CuZn in No. 166, (10$\bar{1}$0) surface plane, 3.8 Å film | SevenNet-l3i5 (machine-learned potential) | surface energy: 1.09 J/m2
GeSiP$_2$ in No. 8, nanosheet, 2 layers | PBE+D3(BJ) | mean nearest-neighbour distance: 2.305 Å | z$_{max}$ − z$_{min}$ of the atomic positions: 10.82 Å | mean layer spacing: 6.034 Å
GeSi$_4$C$_5$ in No. 160 | DFT-HSE06 | calculated band gap: 2.44 eV
KLaTi$_2$O$_6$ in No. 225 | DFT-HSE06 | calculated band gap: 3.17 eV
B2 SiCo | DFT-PBEsol (remark: doubtful) | N(E) within ~0.4 eV of E$_F$: 0.683 states/eV per atom | spin polarization around the Fermi energy: -34.87 %
MgZnO$_2$ in No. 166, neutral antisite Mg on the Zn sublattice, under -1.5% of biaxial strain in the (0001) plane ({111} on the underlying cubic axes), 28-atom cell, from the pure elements | DFT (LDA) (remark: doubtful: it includes the strain energy of another functional's geometry) | E$_{form}$: -2.72 eV
MgZn$_2$O$_3$ in No. 8, Li-on-Zn substitution (site 2 of 4), 1 in 12 | DFT-PBE | a: 11.89 Å | cell parameter along the b axis: 3.274 Å | c-axis lattice parameter: 7.737 Å | mean dopant-site bond length (CN = 4): 2.007 Å | change in average atomic volume: -0.791 %
Rb$_2$Sn$_4$Cl$_5$Br$_5$ in No. 8 | DFT-PBE | m$_e$*: 0.58 mₑ
Li$_4$Mg$_2$Ag$_8$ZnCd in No. 10 | SevenNet-0 (machine-learned potential) | mean atomic volume: 17.3 A^3/atom
TaNbO$_3$ in No. 8, neutral vacancy on the O sublattice (next to 1 Nb and 2 Ta), 30-atom cell, from the pure elements | SevenNet-0 (machine-learned potential) | E$_{form}$: 5.84 eV
HfTiW2O8 in P1 | DFT-PBE (remark: doubtful: it includes the strain energy of another functional's geometry) | excess enthalpy over a mechanical mixture of Pc HfWO$_4$ and Pc TiWO$_4$: 3.021 meV atom⁻¹
CdZnCl$_2$Br$_2$ in No. 8, nanosheet, 2 layers | SCAN | VBM depth below vacuum: 7.55 eV
TaIrSi in No. 62, (0 1 0) surface plane, 7.6 Å film | DFT-r2SCAN | N(E) within ~0.2 eV of E$_F$: 0.582 states/eV per atom
NaNO2 in Imm2, (010) surface, 5.4 Å film | BLYP | electron affinity (EA): 3.44 eV
Bi$_2$S$_3$ in No. 12 | PET-OMAD-S+D3(BJ) (machine-learned potential) | mean atomic volume: 22.8 A^3/atom [lab value: Bi2S3 (Pnma): volume 25.35 Å³/atom (diffraction)]
delafossite AgInO$_2$ in No. 166, Sn-on-In substitution, 1 in 7 | r²SCAN+rVV10 | ΔE$_{sub}$: 0.29 eV
In$_2$GaAlP$_4$ in No. 8, neutral vacancy on the P sublattice (site 5 of 8), 32-atom cell | DFT-PBEsol | average outward breathing displacement of the defect's nearest neighbours: -0.196 Å | maximum atomic displacement in the host lattice: 0.532 Å
PtCuAl$_4$ in No. 166, (11$\bar{2}$0) surface plane, 4.1 Å film | r²SCAN+SOC | work function φ: 4.52 eV
ZrSnS$_2$Se$_2$ in No. 10, nanosheet, 1 layer | DFT (LDA) (remark: doubtful) | N(E) within ~0.2 eV of E$_F$: 0.178 states/eV per atom
RuNiAl$_2$ in No. 225, neutral antisite Al on the Ru sublattice, 32-atom cell, from the pure elements | r²SCAN+rVV10 | E$_{form}$: 2.06 eV
ZrMoS$_4$ in No. 187 | DFT (LDA) | N(E) within ~0.4 eV of E$_F$: 0.195 states/eV per atom
BaSr$_3$Sc$_2$Nb$_2$O$_{12}$ in No. 99 | revPBE (remark: doubtful: it includes the strain energy of another functional's geometry) | formation energy per atom: -3.05 eV per atom
PrHg$_2$ in No. 191 | DFT-r2SCAN (remark: not the ground state) | N(E) within ~0.2 eV of E$_F$: 1.335 states/eV per atom | ⟨v$_F$⟩: 2.266 10⁵ m/s | spin polarization around the Fermi energy: 73.30 % | largest local magnetic moment (spin contribution): 2.304 μ_B
GeSiO$_4$ in No. 113, (0 0 1) surface plane, 11.2 Å film | PET-OMat-S (machine-learned potential) | surface energy: 2.30 J/m2
NbSSe in No. 160, nanosheet, 1 layer | DFT-PBE | N(E) within ~0.2 eV of E$_F$: 0.902 states/eV per atom
MoFeP in No. 62, (1 0 0) surface plane, 11.7 Å film | DFT (LDA) (remark: doubtful: it includes the strain energy of another functional's geometry) | surface energy: 3.56 J/m2
BeZnO$_2$ in No. 156, (11$\bar{2}$0) surface plane, 5.9 Å film | rSCAN | VBM depth below vacuum: 6.46 eV
W$_2$S$_3$Se in No. 6 | PBE+D3(BJ) | calculated min. direct gap: 1.535 eV
CrSBr in No. 59, nanosheet, 2 layers | r²SCAN+rVV10 | electron affinity (EA): 5.44 eV
ferroelectric orthorhombic HfO$_2$, Ti-on-Hf substitution, 1 in 8 | DFT-r2SCAN (remark: doubtful: it includes the strain energy of another functional's geometry) | ΔE$_{sub}$: 1.84 eV
NiFe in No. 129 | DFT-PBE (remark: doubtful) | spin polarization around the Fermi energy: -43.72 %
CdZnW$_2$O$_8$ in No. 3 | DFT (LDA) | mean atomic volume: 11.3 A^3/atom